compound, symmetry, system, method, result, lab value
TlSbO2, P4mm, -, HSE06, calculated minimum vertical gap between the valence and conduction bands 2.76 eV; mass density 7.39 g/cm³; energy above the convex hull of competing phases 104 meV atom⁻¹, -
HgO4U, R-3m, -, HSE06, calculated minimum vertical gap between the valence and conduction bands 3.47 eV, -
Bi2CsF7, R-3m, -, HSE06, calculated minimum vertical gap between the valence and conduction bands 5.91 eV, -
zirconium titanate, Pc, -, HSE06, calculated minimum vertical gap between the valence and conduction bands 4.83 eV, "ZrTiO4 (alloy, Pbcn): band gap 3.65 eV (diffuse reflectance at room temperature)"
gamma-GaSe, R3m, -, HSE06, calculated minimum vertical gap between the valence and conduction bands 1.85 eV, band gap 2.0 eV
bismuth tantalate, C2/c, -, r²SCAN, calculated minimum vertical gap between the valence and conduction bands 3.62 eV, "BiTaO4 (P-1): band gap 2.77 eV (powder, UV-visible diffuse reflectance)"
HfAsI, P21/m, no spin, r²SCAN+D4, calculated minimum vertical gap between the valence and conduction bands 1.35 eV, -
actinium oxide, P-3m1, -, HSE06, calculated minimum vertical gap between the valence and conduction bands 5.24 eV; mass density 9.16 g/cm³; energy above the convex hull of competing phases 9 meV atom⁻¹, "density 9.19 g/cm³ (hexagonal La2O3 type, X-ray diffraction)"
rubidium hexafluorobromate, R-3m, -, HSE06, calculated minimum vertical gap between the valence and conduction bands 5.20 eV, -
BaIn4I6, I4/mmm, -, r²SCAN+rVV10, calculated minimum vertical gap between the valence and conduction bands 2.12 eV, -
N3NaZn4, R-3m, -, HSE06, calculated minimum vertical gap between the valence and conduction bands 0.66 eV, -
CuPaCl6, R-3, -, HSE06, calculated minimum vertical gap between the valence and conduction bands 2.46 eV, -
Sr2ZnP2, Pmmn, -, HSE06, calculated minimum vertical gap between the valence and conduction bands 1.09 eV, -
CaNaSb, P63/mmc, -, r²SCAN, calculated minimum vertical gap between the valence and conduction bands 0.61 eV, -
Sr3(BO3)2, R-3c, -, r²SCAN, calculated minimum vertical gap between the valence and conduction bands 5.21 eV, -
BaS4Ta2, Pmm2, -, HSE06, calculated minimum vertical gap between the valence and conduction bands 1.25 eV, -